Q: What does r2SCAN meta-GGA give for yttrium titanium tantalate in No. 14?
A: The static dielectric constant is 41.0.
Measurements on YTiTaO6 (alloy, Pbcn) find a static permittivity of 22.1 (98% dense, microwave post resonator).

Q: What does r2SCAN+rVV10 give for HfCs₃Te₃I in No. 173?
A: The volume is 44.5 Å³ per atom.

Task: estimate the r2SCAN meta-GGA result for Ga₂Zn₇H₂Te₉ in No. 38.
Answer: density 5.22 g/cm³, energy above competing phases 37 meV/atom and cohesive energy 2.50 eV/atom

Task: estimate the r2SCAN+D4 result for AlTeBr₃Cl₄ in No. 146.
Answer: calculated least direct gap 3.35 eV

Q: What does phonons alone in r2SCAN, at 300 K give for ZrScP₂ in No. 166?
A: The mean free path of electrons at 300 K in r2SCAN is 7.0 nm.

Task: estimate the r2SCAN meta-GGA result for BeUB₁₂ in No. 216.
Answer: density 5.94 g/cm³, energy above competing phases 60 meV/atom, cohesive energy 6.17 eV/atom and states at Fermi level 0.12 per eV per atom

Task: estimate the r2SCAN, Reuss's bound at 300 K result for Re₂TiHf in No. 225.
Answer: Reuss bulk modulus at 300 K by r2SCAN 220 GPa

Q: What does phonons alone in PBEsol, at 300 K give for AlHfPt₂ in No. 194?
A: The mean free path of electrons at 300 K is 8.2 nm.

Task: estimate the HSE06 hybrid DFT result for CaNa₂SbH in No. 123.
Answer: calculated least direct gap 2.12 eV and calculated band gap with spin-orbit coupling 0.97 eV

Task: estimate the r2SCAN+rVV10 result for AgGaGeS4 in I-4.
Answer: density 4.04 g/cm³, energy above competing phases -2 meV/atom and cohesive energy 3.75 eV/atom
Experimentally, AgGaGeS4 (orthorhombic, Fdd2) has a density of 3.9726 g/cm³ (X-ray density).

Task: estimate the r2SCAN+rVV10 result for ReAsSe in No. 31.
Answer: density 10.64 g/cm³, energy above competing phases 96 meV/atom, cohesive energy 4.78 eV/atom and states at Fermi level 0.03 per eV per atom

Q: What does r2SCAN, from the Fermi surface give for Y2SnTe in R-3m?
A: The mean plasma frequency is 2.12 eV.

Q: What does r2SCAN meta-GGA give for LaC₆ in No. 191?
A: The calculated band gap is 0.00 eV.

Task: estimate the r2SCAN+rVV10 result for Cd2SbP2I in C2/c.
Answer: formation energy -0.28 eV per atom

Task: estimate the r2SCAN meta-GGA result for Al₂GaBC₃ in No. 185.
Answer: net magnetic moment 0.00 μB per atom

Q: What does derived from perturbation theory for the dielectric response (r2SCAN) give for HfSe₂I₂ in No. 12?
A: The birefringence within the layers is 0.115.

Task: estimate the r2SCAN+rVV10, for the best-conducting or the mean polarisation result for Ru₆Sc₇Cl₂ in No. 139 (wavelength: 633, thickness: 10).
Answer: energy of the lowest plasmon for the best-conducting or the mean polarisation 10.85 eV

Task: estimate the r2SCAN meta-GGA result for lithium chloride in No. 194.
Answer: net magnetic moment 0.00 μB per atom

Q: What does HSE06 hybrid DFT give for ZnCaK₄O₄ in No. 23?
A: The calculated least direct gap is 3.68 eV and the density is 2.94 g/cm³.

Task: estimate the r2SCAN meta-GGA result for Ga₅IrZr₃ in No. 189.
Answer: formation energy -0.74 eV per atom

Task: estimate the r2SCAN+rVV10 result for calcium triphosphide in No. 2.
Answer: formation energy -0.76 eV per atom

Q: What does r2SCAN+rVV10 give for Nb4Hg in I4/mmm?
A: The calculated band gap is 0.00 eV.

Task: estimate the r2SCAN+rVV10 result for GaSeBr in No. 62 (remark: or more).
Answer: hole mass in the heaviest direction 50 mₑ

Q: What does a learned potential, harmonic, on a structure that the potential relaxed and DFT didn't give for GdIrH6 in F-43m (element: H)?
A: The lowest optical phonon at Γ (negative if imaginary) by a learned potential is 140 cm⁻¹, the highest phonon at Γ without the LO shift by a learned potential is 2096 cm⁻¹, the lowest phonon among the waves that double the cell (negative if imaginary) by a learned potential is 50 cm⁻¹, the most imaginary phonon (negative, or 0 if there is none) by a learned potential is 0 cm⁻¹, the top of the phonon spectrum by a learned potential is 2109 cm⁻¹ and the mean phonon frequency by a learned potential is 921 cm⁻¹.